{"compound": "delafossite CuAlO2", "space_group": "#166", "measured": "hole mass 0.6 m_e (delafossite 3R, single crystal, in the basal plane, 300 K, ARPES)", "method": "r2SCAN meta-GGA", "hole eff. mass (ab plane) [m_e]": 1.9, "m_h* along c [m_e]": 5.6}
{"compound": "monoclinic TeSeI2", "space_group": "#8", "method": "r²SCAN+rVV10", "hole effective mass m_h* at 12° to the [10−1] axis [m_e]": 0.24, "effective mass of holes in the b direction [m_e]": 1.8, "hole effective mass m_h* at 26° to the [101] axis [m_e]": 2.4}
{"compound": "triclinic C19H17NO2", "space_group": "#2", "method": "r²SCAN+rVV10", "m_h* along c [m_e]": 1.7, "m_h* (9° from a) [m_e]": 12}
{"compound": "Cs2Sm2ZrS6", "space_group": "C2/m", "method": "r²SCAN+rVV10", "effective mass of holes in the b direction [m_e]": 0.62, "m_h* (∥ a) [m_e]": 0.65, "hole effective mass perpendicular to the ab plane [m_e]": 27}